Compound; Symmetry; Case; Functional; Remark; Result; observed
(101̄0) hexagonal-diamond germanium surface; -; H-terminated 6.9 Å slab; GGA-PBEsol; -; conduction band minimum below the vacuum level 3.6 eV; -
BaNb2O6; P-31m; -; MACE-MPA-0 (machine-learned potential); -; "modulus of rigidity (Hill average) 34.75 GPa; Hill Young's modulus EH 91.42 GPa; elastic constant C11 182.4 GPa; elastic constant C12 98.34 GPa; elastic constant C13 39.40 GPa; elastic constant C33 93.62 GPa"; -
Co2HfSi2; I4/mmm; (100) surface, 7.4 Å film; SCAN; doubtful: it includes the strain energy of another functional's geometry; specific surface energy 2.9 J/m2; -
ordered Cd₀.₅Zn₀.₅S₀.₅Se₀.₅; Pmm2, orthorhombic; -; PBE+rVV10L; -; "theoretical largest eigenvalue gap in the neighborhood of the Fermi level 0.980 eV; theoretical gap between the highest occupied and lowest unoccupied levels 0.980 eV"; Cd0.5Zn0.5S0.5Se0.5 (wurtzite, P63mc): band gap 2.43 eV (film, 300 K, optical transmission)
table salt (NaCl); -; (001) slab, 5.6 Å thick film; r²SCAN; -; ionization potential 7.2 eV; NaCl (Fm-3m): ionisation energy 8.54 eV (photoelectric threshold)
CaZnPI; R3m; neutral P vacancy, 28-atom cell; DFT-LDA; -; theoretical gap between the highest occupied and lowest unoccupied levels 0.000 eV; -
ordered K₀.₅Na₀.₅GaTe₂; I422, tetragonal; -; rev-vdW-DF2; -; ΔEf -0.6 eV atom⁻¹; -
ordered W₀.₅Mo₀.₅S₁.₅Se₀.₅; Pm, monoclinic; atomically thin sheet, 2-layer; PET-OMat-S+D3(BJ) (machine-learned potential); -; energy of cleavage 0.5 J/m2; -
Y3Ni2PdAl3; P-6; -; MACE-MPA-0 (machine-learned potential); -; bulk modulus 79 GPa; -
lead monoxide (PbO); Pmn2₁, orthorhombic; atomically thin sheet, 3-layer; HSE06@PBE; -; ionization potential 5.5 eV; -
(112̄0) WC-type niobium mononitride surface; -; 5.9 Å thick film; GGA-PBE; -; specific surface energy 2.8 J/m2; -
Ti2Ag; I4/mmm; under +2% of biaxial strain in the (001) plane; GGA-PBEsol; -; DOS within ~0.4 eV of EF 0.708 states/eV per atom; -
ordered Mg₂Sn₀.₅Si₀.₅O₄; P2/m, monoclinic; neutral Mg vacancy (5-fold site), 28-atom supercell, elemental reference states; PET-OMat-S (machine-learned potential); -; E_form 7.2 eV; -
(001) monoclinic silver(I) carbonate surface; -; 9.8 Å thick film; r²SCAN; -; ionization potential 6.4 eV; -
ordered Sc₀.₅In₀.₅N; Pmmn, orthorhombic; -; HSE; -; theoretical band-gap energy 3.0 eV; -
SnPb2S3; Immm; (100) surface, 8.3 Å film; HSEsol; -; conduction band minimum below the vacuum level 3.4 eV; -
CaCdO2; P4/mmm; Al substituting for Cd, under +3.6% of biaxial strain in the (001) plane, 1 in 8; GGA-PBE; -; theoretical gap between the highest occupied and lowest unoccupied levels 0.000 eV; -
(001) Ag₂Mg surface; Immm, orthorhombic; 8.8 Å thick film; GGA-PBE; -; DOS within ~0.2 eV of EF 0.295 states/eV per atom; -
Si5C; Imm2; (100) surface, 5.3 Å film; WC; -; work function φ 5.0 eV; -
CNZr₂; P3̄m1, trigonal; B substituting for C (site 2 of 2), substituted fraction x = 1/9; DFT-LDA; -; DOS within ~0.4 eV of EF 0.238 states/eV per atom; -
Ge2Si5C; I-4; (100) surface, 13.2 Å film; SCAN; -; ionization potential 5.0 eV; -
trigonal GST-147; -; Bi substituting for Sb (site 1 of 2), substituted fraction x = 1/16; r2SCAN+rVV10; -; "a-axis lattice constant 4.279 angstrom; unit cell dimension c 24.18 angstrom; average bond length at the dopant site (6 nearest neighbors) 3.135 angstrom; relative change in mean atomic volume 0.341 %"; -
antimony oxybromide (SbOBr); P4/nmm, tetragonal; -; PBE+D3(BJ); -; "a-axis lattice constant 3.809 angstrom; unit cell dimension c 8.199 angstrom; volumetric mass density 6.076 g cm⁻³; ⟨dNN⟩ 2.545 angstrom; average distance from Sb to its 4 nearest neighbors 2.264 angstrom"; -
(110) zinc-blende iron mononitride surface; F4̄3m, cubic; 9.0 Å thick film; revPBE; doubtful; specific surface energy 1.3 J/m2; -
indium(III) phosphide (InP); -; (110) slab, 8.4 Å thick film; MACE-MPA-0 (machine-learned potential); -; specific surface energy 0.6 J/m2; surface energy 0.86 J/m² ((110) face, fracture surface energy)
Bi2Sb2Se3Te3; Cm; neutral Se vacancy (site 2 of 3), 30-atom cell; HSE; -; "theoretical largest eigenvalue gap in the neighborhood of the Fermi level 0.557 eV; theoretical gap between the highest occupied and lowest unoccupied levels 0.557 eV"; -
(101̄0) wurtzite magnesium telluride surface; -; 15.8 Å thick film; DFT-LDA; -; theoretical band-gap energy 2.2 eV; bulk MgTe (β, wurtzite, P63mc): band gap 3.49 eV (direct)
cesium iodide (CsI); -; film, in (001) orientation,, ca. 12 Å thick, outermost cesium exchanged for silver; HSE06@PBE; -; theoretical smallest direct gap 1.890 eV; -
indium(III) antimonide (InSb); -; -; PET-MAD-S 1.6 (machine-learned potential); -; bulk modulus 44 GPa; bulk modulus 47.3 GPa
(112̄0) As₂CaCd₂ surface; P3̄m1, trigonal; 4.5 Å thick film; GGA-PBE; -; ionization potential 4.7 eV; -
(112̄0) ordered InP₀.₂As₀.₆Sb₀.₂ surface; R3m, rhombohedral; 6.5 Å thick film; GGA-PBEsol; -; "⟨dNN⟩ 2.624 angstrom; film thickness (nucleus to nucleus) 5.262 angstrom; minimum atomic pair distance r_min 2.517 angstrom"; -
AsB₂Ga₂N₂Sb; Pm, monoclinic; -; GGA-PBEsol; -; volume 14 A^3/atom; -